Within r2SCAN, the (332) face of Nb$_{4}$CuSi in P4/mcc is found to have a specific surface energy of 2.43 J m⁻². Within r2SCAN+U+rVV10, CoTeO$_{3}$ in Pnma is found to have a max. atomic moment of 2.61 Bohr magnetons, a volume magnetization μ$_{0M}$ of 0.00 T and a magnetic energy difference ΔE = E$_{other}$ − E$_{FM}$ (lowest-energy other order) of -13 meV per magnetic atom. Within r2SCAN, Gd$_{12}$Ta$_{3}$VO$_{28}$ in C2/m is found to have a formation enthalpy of -3.56 eV per atom. Within r2SCAN+rVV10, Ba$_{3}$InSe$_{4}$Cl in I4/mcm is found to have a net magnetic moment μ of 0.00 μB per atom. La$_{4}$YIrSb$_{2}$ in Pnma was studied in r2SCAN, where its V/N equals 30.5 Å^3/atom. U$_{2}$Al in P6/mmm was studied in r2SCAN (remark: the magnetic order is undecided), where its max. atomic moment equals 0.64 Bohr magnetons, its volume magnetization μ$_{0M}$ equals 0.00 T, its magnitude of the spin polarization at the Fermi level equals 0.00 % and its magnetic energy difference ΔE = E$_{other}$ − E$_{FM}$ (lowest-energy other order) equals -1 meV per magnetic atom. The (011) face of UMoC$_{2}$ in Pnma was studied in PBEsol, where its WF equals 2.70 eV. Within r2SCAN, LiPd2Sb2 in P-6m2 is found to have a net magnetic moment μ of 0.00 μB per atom. Within r2SCAN, TaMnAl in Imma is found to have a shear modulus of 128 GPa and an E-modulus of 298 GPa. Within r2SCAN+U, Ba$_{16}$Mn$_{7}$GaO$_{32}$ in C2/m (remark: the magnetic order is undecided) is found to have a max. atomic moment of 2.63 Bohr magnetons, a volume magnetization μ$_{0M}$ of 0.04 T, a magnitude of the spin polarization at the Fermi level of 13 % and a magnetic energy difference ΔE = E$_{other}$ − E$_{FM}$ (lowest-energy other order) of -17 meV per magnetic atom. Within r2SCAN, CsSn$_{4}$O$_{8}$ in I4/m is found to have a D$_{calc}$ of 6.39 g/cc, an E$_{hull}$ (compound itself excluded from the hull) of 40 meV per atom, a cohesive energy per atom of 4.58 eV per atom and a DOS at the Fermi level of 0.09 per eV per atom. Within r2SCAN, the (0001) face of Dy$_{3}$Mn$_{2}$Co$_{7}$ in R-3m is found to have a specific surface energy of 1.72 J m⁻². Within r2SCAN, Sc$_{7}$NbMo$_{12}$O$_{48}$ in P1 is found to have a D$_{calc}$ of 3.12 g/cc, an E$_{hull}$ (compound itself excluded from the hull) of 25 meV per atom and a cohesive energy per atom of 6.12 eV per atom. Within r2SCAN, Zr$_{15}$VSi$_{16}$ in Cm (remark: the magnetic order is undecided) is found to have a net magnetic moment μ of 0.01 μB per atom. Within DD-r2SCANH with spin-orbit coupling, delafossite CuInO$_{2}$ in R-3m is found to have a theoretical energy gap of 2.23 eV. Within r2SCAN, the carbon interstitial in CaCu$_{6}$O$_{8}$ in Fm-3m is found to have a partial atomic volume of a single added C atom of 45.7 Å3 and a difference in total cell magnetic moment (with minus without one interstitial C atom) of 0.23 Bohr magnetons. columbite-type MgV$_{2}$O$_{6}$ in Pbcn was studied in SCAN, where its formation enthalpy equals -2.70 eV per atom. Experimentally, MgV2O6 (C2/m) has a formation enthalpy of -2202 kJ/mol (298 K). RbScO2 in R-3m was studied in r2SCAN+rVV10, where its V/N equals 14.5 Å^3/atom. Measurements on RbScO2 (P63/mmc) find a volume of 14.63 Å³/atom (diffraction). Within r2SCAN, Li$_{3}$Ir in Fm-3m is found to have a D$_{calc}$ of 6.80 g/cc, an E$_{hull}$ (compound itself excluded from the hull) of 271 meV per atom, a cohesive energy per atom of 2.89 eV per atom and a DOS at the Fermi level of 0.16 per eV per atom. Within r2SCAN+rVV10, kesterite Na$_{2}$ZnSnS$_{4}$ is found to have a D$_{calc}$ of 3.11 g/cc, an E$_{hull}$ (compound itself excluded from the hull) of 48 meV per atom and a cohesive energy per atom of 3.45 eV per atom. Ni8InSn8O3(BO3)15 in R3 was studied in r2SCAN+U, where its formation enthalpy equals -2.14 eV per atom. Within r2SCAN+rVV10, CsZnScSe3 in Cmcm is found to have a V/N of 27.6 Å^3/atom. Within the study of adsorption in HSE06+D4 (starting from r2SCAN's structures), the (110) face of La$_{2}$Zr$_{2}$O$_{7}$ pyrochlore is found to have an OH adsorption energy (HSE06+D4) of -0.59 eV. Within r2SCAN, the hydrogen interstitial in beta-PtO$_{2}$ (remark: may include the filling of a band, with a doubt in its output) is found to have a H–host binding energy for a single guest atom of 0.07 eV. The lithium interstitial in cubic perovskite BaZrO$_{3}$ was studied in a hydrogen-like model (on r2SCAN's band mass) (remark: a hydrogen-like estimate), where its donor level below the CBM equals 0.00 eV and its min(E$_{T}$ − E$_{V}$, E$_{C}$ − E$_{T}$) for the deepest defect level equals 0.00 eV. Within r2SCAN, ScHf$_{2}$N$_{3}$ in P6$_{3}$/mmc is found to have a net magnetic moment μ of 0.00 μB per atom. Within r2SCAN, against HSE06's band edges, arsenic at the selenium position in MgZnSeS in P3m1 is found to have an acceptor ionization energy ΔE$_{A}$ from the valence band edge of 1.17 eV and a min(E$_{T}$ − E$_{V}$, E$_{C}$ − E$_{T}$) for the deepest defect level of 1.17 eV. Fe$_{5}$Si$_{3}$O$_{12}$ in Cc was studied in r2SCAN, where its D$_{calc}$ equals 4.60 g/cc, its E$_{hull}$ (compound itself excluded from the hull) equals 123 meV per atom and its cohesive energy per atom equals 5.67 eV per atom. hexagonal WC was studied in r2SCAN, where its net magnetic moment μ equals 0.00 μB per atom. Within DD-RSH-CAM with spin-orbit coupling, Cd$_{4}$TeSe$_{2}$S in I-42m is found to have a theoretical smallest vertical gap relative to the band gap E$_{g}$, both from DD-RSH-CAM of 0.00 eV. cubic perovskite SrTiO$_{3}$ was studied in r2SCAN, where its weighted surface energy of the Wulff shape equals 1.244 J m⁻², its Wulff area ratio A$_{hkl}$/A$_{total}$ for the dominant form equals 45 %, its flatness of the crystal's equilibrium form equals 1, its particle elongation (Gibbs–Wulff construction) equals 1, its particle sphericity from the Wulff construction equals 0.98 and its E$_{f}$ of a 5 nm nanoparticle equals -3.340 eV per atom. Within an optimally tuned hybrid (PBE-based), Ba2(O2)F2 in C2/m is found to have a tuned short-range Fock exchange fraction α of 33.7 % and a quadratic spread of the Wannier function used to tune the functional of 1.98 Å².